{"formula": "alpha-cobalt", "sg": "P63/mmc", "case": "biaxially strained by +1% in the (0001) plane", "experimental value": "unstrained Co (hexagonal, P63/mmc): saturation moment per atom = 1.715 μB (near 0 K)", "xc": "PBE", "net spin moment [μB/atom]": 1.6}
{"formula": "alpha-NiS", "sg": "P63/mmc", "case": "+3.6% biaxial strain in the (0001) plane", "experimental value": "unstrained NiS (R3m): highest zone-centre phonon = 370 cm⁻¹ (Raman)", "xc": "MACE-MPA-0 (machine-learned potential)", "remark": "without LO-TO splitting", "top zone-centre optical mode [cm⁻¹]": 253}
{"formula": "InSb", "sg": "Pmmn", "experimental value": "InSb (F-43m): volume = 33.85 Å³/atom (diffraction)", "xc": "CHGNet 0.3.0 (machine-learned potential)", "volume per atom [A^3/atom]": 29}
{"formula": "RbFeCl4", "sg": "P4/mmm", "xc": "LDA", "remark": "doubtful: the gap is so narrow that the bands may be inverted", "hole conductivity effective mass (directional harmonic mean) [m_e]": 0.607}
{"formula": "HfZrVS6", "sg": "P3m1", "xc": "LDA", "net spin moment [μB/atom]": 0.1}
{"formula": "LiHP2O6", "sg": "R32", "xc": "HSE06@PBE", "theoretical Eg^dir [eV]": 5.185}
{"formula": "Zn2SSe", "sg": "P-4m2", "case": "biaxially strained by +0.75% in the (110) plane", "xc": "PBE", "electron effective mass m* [m_e]": 0.13}
{"formula": "hafnium titanium carbide Hf4TiC5", "sg": "Immm", "case": "biaxially strained by -1.6% in the (100) plane", "xc": "PBEsol", "volume per atom [A^3/atom]": 12}
{"formula": "Mn-W-Sn compound MnWSn", "sg": "P63/mmc", "case": "at the lattice parameters of MnFeSn", "xc": "PBEsol", "net spin moment [μB/atom]": 0.7}
{"formula": "fluorite-type barium chloride", "case": "+1.5% strain along the [001] axis, no transverse cell relaxation", "xc": "B3PW91", "theoretical Eg^dir [eV]": 7.380}
{"formula": "alpha-titanium", "case": "P = 12 GPa", "xc": "PBEsol", "in-plane ρλ product [10⁻¹⁶ Ω m²]": 11.82, "ρλ product along [001] [10⁻¹⁶ Ω m²]": 8.672}
{"formula": "Sn3SeTe2", "sg": "P-3m1", "xc": "r2SCAN", "volume per atom [A^3/atom]": 30}
{"formula": "C54 TiSi2", "sg": "Fddd", "case": "+1% uniaxial strain along [001]", "experimental value": "unstrained TiSi2 (Fddd): volume = 14.14 Å³/atom (diffraction)", "xc": "PET-OMAD-S (machine-learned potential)", "volume per atom [A^3/atom]": 14}
{"formula": "SnGeSiN4", "sg": "Pm", "case": "biaxially strained by +1.5% in the (100) plane", "xc": "PBE", "lattice constant a [Å]": 8.150, "cell length b [Å]": 3.194, "unit cell dimension c [Å]": 8.391, "volumetric mass density [g/cm^3]": 4.831, "avg. NN distance rNN [Å]": 1.834, "minimum first-shell distance around Sn [Å]": 2.001}
{"formula": "sodium lithium tantalum oxide NaLiTa2O6", "sg": "Fm-3m", "xc": "LDA", "remark": "doubtful", "hole conductivity effective mass (directional harmonic mean) [m_e]": 1.599}
{"formula": "MnC2O6", "sg": "P21/c", "case": "biaxially strained by -1.2% in the (001) plane", "xc": "PBE+D3(BJ)", "net spin moment [μB/atom]": 0.3}